Simulation summary

| Formula | Space group | Case | Functional | Remark | Result | experiment |
|---|---|---|---|---|---|---|
| Sb2 Sn1 Ti5 | I4/mcm, no. 140 | temperature: 300 | PBEsol | - | relative contribution of four-phonon processes to the scattering of heat-carrying modes at room temperature, from the Boltzmann transport equation with the PBEsol functional 10.5 %; PBEsol BTE phonon MFP at 50% thermal conductivity accumulation at room temperature 13.6 nm | - |
| (011)-oriented S2 Se1 Y2 surface | Immm, no. 71 | - | r²SCAN | - | E_surf 0.4 J/m² | - |
| As2 Ba2 O8 Sr1 | R-3m, no. 166 | - | diffusion Monte Carlo on cohesion (with LDA's fixed nodes, against r²SCAN) | - | DMC correction to the cohesive energy -0.01 eV/atom | - |
| Br2 K2 O1 Rb2 | I4/mmm, no. 139 | - | r²SCAN+rVV10 | - | modulus of elasticity in shear 8 GPa; modulus of elasticity in tension 22 GPa | - |
| Mn1 Ni4 Y1 | F-43m, no. 216 | - | r²SCAN | - | modulus of elasticity in shear 59 GPa; modulus of elasticity in tension 157 GPa | - |
| Cd5TeSe4 | I-4m2 | - | the RPA on formation and cohesion (on r²SCAN's orbitals) | - | RPA cohesive energy 2.36 eV/atom; formation energy from exact exchange plus RPA correlation (EXX+RPA) -0.68 eV/atom | - |
| Co4 Fe1 Ga1 | P3m1, no. 156 | - | r²SCAN | - | theoretical density 8.73 g/cc; energy relative to competing phases 33 meV atom⁻¹; cohesive energy 4.54 eV/atom; total density of states (TDOS) at EF 0.69 per eV per atom | - |
| Gd2 O5 Zr1 | Cmcm, no. 63 | - | r²SCAN | not an altermagnet | degree of spin polarisation of a current flowing in the best direction 0.00 %; largest altermagnetic band splitting 0.00 eV; mean altermagnetic band splitting 0.000 eV | - |
| Ti5Ni3 | P4/mmm | - | r²SCAN+rVV10 | - | modulus of elasticity in shear 59 GPa; modulus of elasticity in tension 156 GPa | - |
| monoclinic Cu2GeS3 | Cc | (010) surface | r²SCAN | - | E_surf 0.5 J/m² | - |
| Y3Cu2 | P4/mbm | (100) surface | r²SCAN | - | workfunction 3.4 eV | - |
| Fe1 N1 | F-43m, no. 216 | - | r²SCAN | - | volume per atom 11 Å3/atom | volume = 9.99 Å³/atom (diffraction) |
| Pb4Ti2Sb2O13 | Imm2 | - | r²SCAN+rVV10 | - | calculated band gap 1.7 eV | - |
| W5Si3-type V5Si3 | - | - | r²SCAN | - | theoretical density 5.48 g/cc; energy relative to competing phases -74 meV atom⁻¹; cohesive energy 5.28 eV/atom; total density of states (TDOS) at EF 0.58 per eV per atom | density = 5.3 g/cm³ (D8m) |
| NH4Fe(SO4)2 | R3 | - | r²SCAN+U+rVV10 | - | E_f -1.3 eV/atom | - |
| Cu2 In2 S1 Se3 | C2, no. 5 | - | a fit to the RPA's screening (on r²SCAN's bands) | - | range-separation parameter 1.19 Å⁻¹ | - |
| Al1 H6 La1 | R-3m, no. 166 | - | r²SCAN | - | B0 69 GPa | - |
| B6As | R-3m | - | r²SCAN | - | modulus of elasticity in shear 184 GPa; modulus of elasticity in tension 418 GPa | - |
| As2 Ga1 Li1 O7 | C2, no. 5 | - | r²SCAN | - | net magnetic moment μ 0.0 μ_B/atom | - |
| (011)-oriented Fe5 Hf6 Tc1 surface | Immm, no. 71 | ISPIN = 1 | r²SCAN | - | workfunction 3.6 eV | - |
| C1 N2 Rb2 | C2/m, no. 12 | - | r²SCAN | - | net magnetic moment μ 0.0 μ_B/atom | - |
| Mn3Al4 | Immm | - | r²SCAN | the magnetic order is undecided | largest atomic magnetic moment 3.38 μ_B; spontaneous magnetization 0.00 T; abs((N_↑ − N_↓)/(N_↑ + N_↓)) at EF 0.00 %; magnetic energy difference ΔE = E_other − EFM (lowest-energy other order) -95 meV per magnetic atom | - |
| As2 Ni2 O8 Sr1 | R-3, no. 148 | - | derived from the RPA on the spins' coupling (on r²SCAN+U's orbitals) | too small to rank the orders | unsigned energy separation between parallel spin alignment and the most energetically favourable other spin arrangement (RPA) 3.3 meV per magnetic atom | - |
| DyThNi4 | F-43m | (111) surface, no spin | r²SCAN | perhaps lowered by a distortion | E_surf 1.2 J/m² | - |
| Na2AgF4 | P21/c | (10-2) surface | r²SCAN | - | E_surf 0.3 J/m² | - |
| (10-1)-oriented C3 Nb2 Ti1 surface | C2/c, no. 15 | - | r²SCAN | - | workfunction 3.6 eV | - |
| Eu1 Ge3 | P63/mmc, no. 194 | - | r²SCAN | - | B0 49 GPa | - |
| Co1 S4 Ti2 | C2/m, no. 12 | - | r²SCAN | - | B0 83 GPa | - |
| Mg2SeS | P-4m2 | - | r²SCAN | - | net magnetic moment μ 0.0 μ_B/atom | - |
| Fe1 Li1 O4 Si1 | Pc, no. 7 | - | r²SCAN+U | - | net magnetic moment μ 0.0 μ_B/atom | - |
| Sc4GeSe3 | I4/mmm | - | r²SCAN+rVV10 | - | theoretical density 5.00 g/cc; energy relative to competing phases -3 meV atom⁻¹; cohesive energy 5.32 eV/atom; total density of states (TDOS) at EF 0.40 per eV per atom | - |
| Co1 Cs2 Se2 | Ibam, no. 72 | - | r²SCAN | - | volume per atom 35 Å3/atom | - |